Calculated properties

Formula; Symmetry; System; Method; Remark; Calculated band gap [eV]; lab value
CdSiO3; R32; -; HSE06@PBE; -; 3.20; CdSiO3 (P21/c): band gap 5.1 eV (powder, 10 K, synchrotron UV-VUV luminescence excitation edge)
tetragonal CuSnO2; P4mm, No. 99; freestanding sheet, 3-layer-thick film; PBEsol+D3; -; 0.00; -
orthorhombic SiP; -; freestanding sheet, 2-layer-thick film; HSE06; -; 2.24; bulk SiP (Cmc21): band gap 1.71 eV
tetragonal ZrTiO4 (100); I-4m2, No. 119; d_slab = 7.8 Å; PBE; -; 2.99; bulk ZrTiO4 (alloy, Pbcn): band gap 3.65 eV (diffuse reflectance at room temperature)
trigonal InGaSSe; P3m1, No. 156; freestanding sheet, 2-layer-thick film; PBE+D3; -; 1.30; -
trigonal SnSi3 (11-20); P3m1, No. 156; H-passivated thin film, t = 4.0 Å; HSEsol; -; 3.44; -
rhombohedral YGaO3; R3c, No. 161; -; WC; -; 3.76; -
r-BN; -; freestanding sheet, 2-layer-thick film; LDA; -; 4.29; BN (R3m): optical gap 6.15 eV (film, 1 layer, 4 K, deep-UV reflectance contrast)
anhydrite (CaSO4); -; -; PBE0@PBE; -; 8.91; -
ZnSnS2; R3m; sheet, 1 layer; LDA; -; 1.56; -
rhombohedral Pb2TeS (11-20); R-3m, No. 166; d_slab = 8.7 Å; PBEsol; -; 1.06; -
tetragonal BiSi2NbO8; I-4m2, No. 119; -; PBE0@PBE; -; 3.25; -
Pt2GeSi; -; (001) thin film, ≈7-Å-thick layer with the outermost Ge substituted by Sn, indices in the ordered crystal's lattice basis; AM05; -; 0.00; -
orthorhombic SnGeSe2; Pmc2_1, No. 26; freestanding sheet, 2-layer-thick film; PBE0@PBE; -; 1.74; -
trigonal MgGeN2 (11-20); P3m1, No. 156; d_slab = 4.8 Å; HSE06@PBE; -; 2.03; MgGeN2 (Pna21): band gap 4.28 eV (film, optical transmittance)
Mo3WS4Se4; -; sheet; HSE06@PBE; -; 2.16; -
rock-salt AgCl (110); Fm-3m, No. 225; d_slab = 15.4 Å; PBEsol; -; 0.83; bulk AgCl (Fm-3m): band gap 3.25 eV
cubic PbGe (110); F-43m, No. 216; d_slab = 6.8 Å; LDA; -; 0.00; -
zinc-blende SiGe; F-43m; -; PW91; -; 0.71; Si0.5Ge0.5 (alloy, amorphous): optical gap 1.45 eV (film, hydrogenated a-Si,Ge:H, about 50 at.% Ge, glow discharge, Tauc plot)
monoclinic Ca2HfSnO6; P2_1/c, No. 14; -; HSE06@PBE; -; 6.42; -
MgZn; Amm2; -; SCAN; -; 0.00; MgZn (phase not stated): band gap 0 eV (metallic, no gap)
rutile GeO2; P42/mnm; (001) surface, 7.2 Å film; HSE06@PBE; -; 2.32; bulk GeO2 (rutile, P42/mnm): optical gap 5.35 eV (direct-allowed transition)
monoclinic MnZnBr4; P2/m, No. 10; -; rev-vdW-DF2; -; 1.28; -
α-V2O5; Pmmn, No. 59; -; optB88-vdW; -; 1.74; band gap 2.34 eV
orthorhombic Sc2Pt3Si2 (010); Pbam, No. 55; d_slab = 13.1 Å; PBE; -; 0.00; -
ZnSc2Se4 spinel; -; -; PBE; doubtful: the gap is so narrow that the bands may be crossed or inverted; 0.06; band gap 1.35 eV (powder, diffuse reflectance)
CaAu2Cd; -; (110) thin film, thickness ≈ 7 Å; WC; -; 0.00; -
fergusonite YNbO4 (110); -; d_slab = 9.5 Å; HSE06@PBE; -; 5.37; bulk YNbO4 (monoclinic fergusonite, C2/c): band gap 4.55 eV (powder, UV-vis diffuse reflectance)
cubic CsPbBr3; -; -; r2SCAN; -; 2.05; -
orthorhombic KPbP; Imma, No. 74; -; LDA; -; 0.00; -
B3 BeSe; -; -; PBE0@PBE; -; 4.11; band gap 4.0 eV
rhombohedral Sb2Se3; R-3m, No. 166; freestanding sheet, 1 layer thick; r²SCAN+D3(BJ); -; 0.78; bulk Sb2Se3 (orthorhombic, Pnma): band gap 1.2 eV